Simulation summary

At the r2SCANh level, Ca2CdPBi (Cmc21, orthorhombic) (-0.75% uniaxial strain along [100]) shows a computed band gap of 0.98 eV.

At the r2SCAN0 level, Hf3PtSe8 (P1, triclinic) (Cm order) (remark: doubtful: a label or description may not fit the structure that was computed) shows a computed band gap of 1.49 eV.

According to LDA, MnCo3Fe2Ni2 (P-4m2) (on the lattice of MnCo3Pt2Ni2) has a computed band gap of 0.00 eV.

According to HLE17, monoclinic ZrO2 (+2.25% shear strain between [100] and [010]) has a computed band gap of 4.03 eV. When unstrained ZrO2 (P21/c) is measured, the band gap is 5.5 eV.

According to HSE06, Cd5SSe3Te (I4mm, tetragonal) has a computed band gap of 0.00 eV.

According to HSE06, Ba2CaNbSe6 (C2/m, monoclinic) has a computed band gap of 0.00 eV.

At the SOGGA level, Ta5Mn4Ir (P4/mmm, tetragonal) (+2.4% uniaxial strain along [110]) shows a computed band gap of 0.00 eV.

According to LDA, Mo2GaC (P-6m2, hexagonal) (+2.25% shear strain between [1-100] and [11-20]) has a computed band gap of 0.00 eV. Experimentally, unstrained Mo2GaC (P63/mmc) has a band gap of 0 eV (a metal, no gap).

According to AM05, Hg2TeS (P1, triclinic) has a computed band gap of 0.71 eV.

According to HSE06, Sc3GaAl4N8 (Cm, monoclinic) (+2% biaxial strain in the (010) plane) has a computed band gap of 4.20 eV.

At the HISS+SOC level, BiAsS3 (R3m, rhombohedral) shows a computed band gap of 1.30 eV.

According to TASK, LiNaAl2Se4 (Pmm2, orthorhombic) has a computed band gap of 3.74 eV.